Q: What does vdW-DF2 give for RbCrSe2O8 (space group P-3, no. 147)?
A: The volume is 16 Å³ per atom.

Q: What does DFT (PBEsol) give for PbReF6 (space group R-3m) (remark: without LO-TO splitting)?
A: The top optical phonon is 618 cm⁻¹.

Task: estimate the HSE06 hybrid DFT result for Mg3HgS3Se (space group Amm2, no. 38) (constrained to the Cd3HgS3Se lattice).
Answer: computed band gap 2.2 eV

Q: What does HSE06 hybrid DFT give for zirconium orthogermanate (space group I4_1/a, no. 88) ((001) plane strained biaxially by -0.5%) (remark: doubtful)?
A: The hole mass (harmonic mean over directions) is 1.416 m_e.

Q: What does HSE06 hybrid DFT give for pyrite-type tin(IV) oxide (space group Pa-3, no. 205)?
A: The computed band gap is 2.5 eV.
When SnO2 (P42/mnm) is measured, the band gap is 3.62 eV (300 K).

Q: What does HSE06+D3 give for TaNO2F6 (space group C2/m, no. 12) (1 GPa)?
A: The computed band gap is 6.1 eV.

Q: What does HSE06 hybrid DFT give for dicalcium stannate (space group Pbam, no. 55) ((100) plane strained biaxially by +3%)?
A: The lattice constant a is 5.650 Å, the lattice constant b is 10.05 Å, the lattice constant c is 3.364 Å, the density is 4.570 g/cm³, the mean distance to the nearest neighbour is 2.163 Å and the shortest distance from Sn to its first shell of neighbours is 2.038 Å.
When Ca2SnO4 (orthorhombic Pb2PtO4-type, Pbam) is measured, a = 5.75, b = 9.699, c = 3.266 Å (powder XRD, on the paper's own axes).

Task: estimate the r2SCAN meta-GGA result for the Ba-Ga-Sn compound Ba5Ga5Sn (space group P-6m2, no. 187) ((0001) plane strained biaxially by -2.4%).
Answer: density of states within about 0.4 eV of the Fermi level 0.394 states/eV per atom, energy relative to the unstrained cell 7.032 meV/atom and mean in-plane stress, positive in tension -1.270 GPa

Task: estimate the HSE06 hybrid DFT result for the Mg-Hf-Ti-Ag compound Mg3HfTi2Ag6 (space group Cmmm, no. 65) ([100] axis strained uniaxially by +1%).
Answer: net moment 0.3 μB per atom

Q: What does r2SCAN meta-GGA give for Ti4Mo3 (space group C2/m)?
A: The density of states within about 0.2 eV of the Fermi level is 1.226 states/eV per atom.

Task: estimate the EAM (force field) result for the Ta-Pt compound Ta6Pt7 (space group R-3m, no. 166) (remark: without LO-TO splitting).
Answer: top optical phonon 197 cm⁻¹

Task: estimate the HSE06 hybrid DFT result for CaPb4Se5 (calcium lead selenide) (space group I4/m, no. 87).
Answer: density 7.268 g/cm³, mean distance to the nearest neighbour 3.014 Å, lattice constant a 9.690 Å, lattice constant c 6.149 Å and mean distance from the Se site to its 6 nearest neighbours 3.068 Å

Q: What does optPBE-vdW give for TiGaPt10P2 (titanium gallium platinum phosphide) (space group I4/mmm, no. 139)?
A: The density of states within about 0.4 eV of the Fermi level is 0.467 states/eV per atom.

Task: estimate the CHGNet 0.3.0 (machine-learned potential) result for Sc2Ti2O7 (scandium titanium oxide) (space group Fd-3m, no. 227).
Answer: bulk modulus 179 GPa

Q: What does r2SCAN+D3(BJ) give for TaW3Se8 (tantalum tungsten selenide) (space group Pmm2, no. 25) ((010) plane strained biaxially by -0.8%)?
A: The volume is 21 Å³ per atom.

Q: What does DFT (PBEsol) give for HgCoS2 (mercury cobalt sulfide) (space group R-3m, no. 166)?
A: The bulk modulus is 73 GPa.